sulvanite-type copper tantalum telluride, gap: own, wavelength: 589, thickness: 500 by r²SCAN -> calculated optical absorption edge minus bandgap 0.59 eV, calculated E_P at the smallest direct gap 0.00 eV, n(589 nm) 3.56, birefringence value (Δn) at λ = 589 nm 0.000
La2Ni3ZnSi4 (P-4m2) by linear response in r²SCAN -> electron-phonon coupling parameter λ_el-ph 0.35
NaNO2 (Imm2), no spin by r²SCAN+U -> G 13 GPa, elastic modulus (E) 34.1 GPa
Sc2OsZn (Fm-3m) by r²SCAN+rVV10 -> net magnetization 0.0 μ_B/atom
Cu1 Ga1 S5 Zn3 (P1) by r²SCAN -> formation enthalpy -0.9 eV atom⁻¹
In2 S3 Te1 Zn1 (P2/m) by Boltzmann equation in r²SCAN+rVV10 -> relative coherence contribution to the lattice thermal conductivity at 300 K (BTE, r2SCAN) 3.16 %, max/min LTC anisotropy at 300 K (DFT-r2SCAN + BTE) 5.25, lowest principal lattice thermal conductivity at 300 K from the phonon Boltzmann equation with r2SCAN force constants 1.17 W/(m K), r2SCAN BTE mode-averaged phonon linewidth normalized by frequency at 300 K 2.11 %, average κ_L at 300 K (BTE, r2SCAN) 4.17 W/(m K)
Al2 Ho3 Ni6 (Im-3m) by phonons alone in r²SCAN, at 300 K -> electron λ_mfp (300 K, r2SCAN) 5.6 nm
In2 La1 Rh1 (Cmcm) by r²SCAN+rVV10 -> volume per atom 23 A^3/atom [experiment: volume = 22.85 Å³/atom (diffraction)]
stannite Cu2ZnSiTe4 by DD-r²SCANH with spin-orbit coupling -> lowest direct band-to-band transition energy minus band gap in DD-r2SCANH 0.09 eV
(11-21) Mg1 N3 Nb2 surface (P6_3/mcm) by r²SCAN -> specific surface energy 2.5 J m-2
SrMgCr(PO4)2 (P-1) by r²SCAN -> formation enthalpy -2.7 eV atom⁻¹
B1 Li1 Y1 (Cmcm) by r²SCAN -> G 27 GPa, elastic modulus (E) 63 GPa
Mg1 O1 Y3 (Pm-3m) by r²SCAN with the coupling to phonons -> r2SCAN electronic specific heat coefficient γ, including any spin-orbit correction 6.21 mJ/(mol K²)
Bi4 Ge1 S7 (P-3m1) by HSE06+D3 -> formation enthalpy -0.3 eV atom⁻¹
Cd1 P1 Sb1 (C2) by r²SCAN+rVV10 -> G 22 GPa, elastic modulus (E) 55 GPa
SrSbF5 (Pbcm) by an optimally tuned hybrid (PBE-based) -> short-range HFX fraction α_SR (tuned) 47.5 %, ⟨r²⟩ − ⟨r⟩² of the Wannier function used for tuning 4.26 Å²
Ca1 Na1 O6 Ta1 Ti1 (Pc) by r²SCANh -> volume per atom 11 A^3/atom
Hf7 O16 Sr2 (R-3) by r²SCAN -> phononic thermal conductivity κ_ph parallel to the crystallographic a axis at 300 K from the BTE at the r2SCAN level 5.45 W/(m K), b-axis lattice thermal conductivity at 300 K from the Boltzmann transport equation with r2SCAN 5.45 W/(m K), κ_L along c at 300 K (r2SCAN-BTE) 6.63 W/(m K), Λ_50 at 300 K (phonon BTE, r2SCAN) 43.0 nm, mean κ_lat at 300 K with no phonon–isotope scattering (r2SCAN phonon BTE) 5.85 W/(m K), τ_4ph⁻¹/τ_tot⁻¹ for heat-carrying modes (r2SCAN-BTE, T = 300 K) 4.5 %
CuV2O6 (P-1), start: r²SCAN by G0W0@r²SCAN -> G₀W₀(r²SCAN) bandgap 2.61 eV, G0W0/r2SCAN lowest spin-allowed direct bandgap 2.99 eV, spin splitting of the conduction band edge (r2SCAN+G0W0) 0.92 eV, valence band edge spin splitting (G0W0 on r2SCAN) 0.31 eV
Al1 Mg1 (P4/mmm) by r²SCAN -> formation enthalpy 0.0 eV atom⁻¹
Bi1 O1 Sc2 (P4/nmm) by r²SCAN -> volume per atom 19 A^3/atom
ordered Hf0.5Zr0.5S3 (Pm) by G0W0@r²SCAN -> electron energy at the onset of rapid impact ionization from G0W0 6.19 eV, calculated G₀W₀ bandgap E_g entering the impact ionisation rates 2.25 eV, fast impact ionisation onset E_onset for holes (G₀W₀) 4.5 eV, G_0W_0 lifetime τ_e at E − E_CBM = 15 eV 0.60 fs
O8 Sr2 Ti3 (Cmmm) by r²SCAN -> formation enthalpy -3.4 eV atom⁻¹
C1 La2 (R-3m), treated as non-magnetic by rev-vdW-DF2 -> volume per atom 27 A^3/atom
Eu1 Gd3 S4 (Pmmm) by r²SCAN -> maximum local magnetic moment 7.03 μ_B, μ_0M 0.00 T, spin polarization ratio at the Fermi energy (absolute value) 0.00 %, energy of the lowest non-ferromagnetic order relative to the ferromagnetic state -33 meV per magnetic atom
CsGaS2-mC16 by r²SCAN -> phononic thermal conductivity κ_ph parallel to the crystallographic a axis at 300 K from the BTE at the r2SCAN level 0.94 W/(m K), b-axis lattice thermal conductivity at 300 K from the Boltzmann transport equation with r2SCAN 0.47 W/(m K), κ_L along c at 300 K (r2SCAN-BTE) 3.56 W/(m K), Λ_50 at 300 K (phonon BTE, r2SCAN) 8.6 nm, mean κ_lat at 300 K with no phonon–isotope scattering (r2SCAN phonon BTE) 1.56 W/(m K), τ_4ph⁻¹/τ_tot⁻¹ for heat-carrying modes (r2SCAN-BTE, T = 300 K) 22.0 %
Ba1 Mg1 O3 Sr1 (C2/c) by HSE -> volume per atom 16 A^3/atom
ordered Sr0.5Ca0.5O (P4/mmm) by HSE -> calculated band gap E_g 4.9 eV
Ga2TeS2 (I41md) by r²SCAN -> direction-averaged CLTE at 300 K (full QHA with r2SCAN) 9.5 ppm/°C, fraction of the positive contribution to thermal expansion canceled by modes with negative Grüneisen parameters at 300 K (r2SCAN) 2 %
Os1 Ru3 (P6_3/mmc) by GGA-PBEsol -> density 15.23 g/cc, E_hull (compound itself excluded from the hull) -1 meV/atom, N(E_F) 0.69 per eV per atom
Li3 Tb5 Te8 (R-3m) by r²SCAN+rVV10 (remark: 4f moments left out) -> net magnetization 0.0 μ_B/atom
N5 Na3 Si3 (P-1) by r²SCAN, at 300 K with vibrations -> mean atomic volume at T = 300 K (r²SCAN, lattice vibrations included) 12.00 A^3/atom